Simulation summary

According to HSE06 hybrid DFT, Ni2 Pt7 in P-31m (pressurized to 5 GPa) has a computed band gap of 0.00 eV.
According to HSE06 hybrid DFT, Ni1 Ru5 in P-6m2 (+1.2% uniaxial deformation along [1-100]) has a computed band gap of 0.00 eV.
According to HSE12, F7 Lu1 Rb1 Y1 in Amm2 has a computed band gap of 9.36 eV.
According to HSE06 hybrid DFT, Hf2 N1 Nb1 Ti1 in P4/mmm has a computed band gap of 0.00 eV.
According to HSE06 hybrid DFT, hexagonal tungsten silicide in P6_222 (+1.6% uniaxial deformation along [11-20]) has a computed band gap of 0.33 eV. Experiment gives WSi2 (hexagonal, P6222) a band gap of 0.4 eV (film, thermal gap from intrinsic region above 800 K, metastable phase, sheet resistivity vs temperature).
At the r2SCAN+rVV10+SOC level, Se2 Te2 V1 Zr1 in P2/m shows a computed band gap of 0.00 eV.
According to BEEF-vdW, Ba2 O6 Pd1 Ti1 in Fm-3m (in the Ba2ZrPdO6 lattice) has a computed band gap of 0.28 eV.
According to DFT-LDA, Al1 Ga1 S3 in Cc has a computed band gap of 2.03 eV.
According to HSEsol+SOC, Ru2SiGe3 in P3m1 has a computed band gap of 0.00 eV.
According to mBEEF, F6 Mg1 Pb1 in Fm-3m has a computed band gap of 3.60 eV.
According to r2SCAN meta-GGA, Au2 Cu1 Sb2 Sn1 in R3m (remark: doubtful: it relaxed to a cell whose proportions differ from the given one's by over 8%) has a computed band gap of 0.00 eV.
According to HSE06 hybrid DFT, AlB6N4P3 in R3m (+3% biaxial strain in the (0001) plane) has a computed band gap of 0.94 eV.
At the GW (G0W0@HSE06) level, Bi1 Ga1 Mg2 O6 in R3 shows a computed band gap of 3.48 eV.
At the HSE06 hybrid DFT level, BaSrW2O8 in I-4 shows a computed band gap of 6.03 eV.
According to rev-vdW-DF2, Al4 Lu1 Nb1 in F-43m has a computed band gap of 0.00 eV.
At the DFT (PBEsol) level, In1 O4 Sc1 Zn1 in Imma shows a computed band gap of 2.36 eV.
At the evGW0@r2SCAN level, NaCdPO4 in I-4 shows a computed band gap of 6.29 eV.
According to GW (G0W0@HSE06), In2GaAlP4 in Cm has a computed band gap of 2.19 eV. Experimentally, Al0.25Ga0.25In0.5P (alloy, F-43m) has a band gap of 2.25 eV (disordered alloy, at direct-indirect crossover composition).
According to mBJ, Sr3BSbO3 in P63/mmc has a computed band gap of 3.11 eV.
At the DD-PBE0 level, Ca2C3 in Pnnm shows a computed band gap of 2.57 eV.
At the r2SCAN meta-GGA level, Au1 Ga2 La3 in P4/mmm (biaxial ε∥ = -1.5%, (001) plane) shows a computed band gap of 0.00 eV.
At the HSEsol level, Ge1 In2 in C2/m shows a computed band gap of 0.00 eV.
According to DFT-LDA, YHBr2 in P63/mmc (-2.4% biaxial strain in the (0001) plane) has a computed band gap of 3.28 eV.
At the mBEEF level, 15R-ZnS in R3m (+1.5% biaxial strain in the (0001) plane) (remark: doubtful: a label or description may not fit the structure that was computed) shows a computed band gap of 2.97 eV. When ZnS (sphalerite, F-43m) is measured, the band gap is 3.8 eV (p-type).
According to HSE06 hybrid DFT, SrRh2P2 in P3221 has a computed band gap of 0.44 eV.
At the PBEsol+SOC level, In1 Li1 Pt1 Zr1 in F-43m (+2% biaxial strain in (001), no Poisson relaxation) shows a computed band gap of 0.95 eV.
According to HISS, Hf2AsTe2 in C2/m has a computed band gap of 0.00 eV.
According to HSE06 hybrid DFT, Ir5 Pt3 in P4/mmm (pressurized to 7.5 GPa) has a computed band gap of 0.00 eV.
At the PBE0 level, F6 Li1 V1 in Fm-3m shows a computed band gap of 5.63 eV.
According to optB88-vdW, C4 Cr1 Ti4 in I4/m has a computed band gap of 0.00 eV.
At the DFT (PBEsol) level, calcium disilicide in P4_332 (in the BaSi2 lattice) shows a computed band gap of 0.00 eV. In experiments on unstrained CaSi2 (6-layer polytype, R-3m), the band gap is 0 eV (metallic, no gap).
According to r2SCAN meta-GGA, double perovskite NaLa2TaO6 (+3% strain along the [100] axis, no transverse cell relaxation) has a computed band gap of 4.50 eV.